First-principles data

scandium niobate (Cmmm, No. 65), +4.5% shear strain between [001] and [100] / HSE06 / calculated Eg 3.45 eV; vs experimental value: unstrained ScNbO4 (monoclinic wolframite-type, P2/c): band gap 4.8 eV (powder, UV-vis diffuse reflectance)
La₂GaBO₆ (Fm3̄m, No. 225) / PBE / calculated Eg 3.21 eV
TiWO₅ (Amm2, No. 38), +3.6% biaxial strain in the (001) plane / PBEsol / calculated Eg 0.00 eV
3R-molybdenum disulfide, +1.5% biaxial strain in the (0001) plane / SCAN / calculated Eg 0.69 eV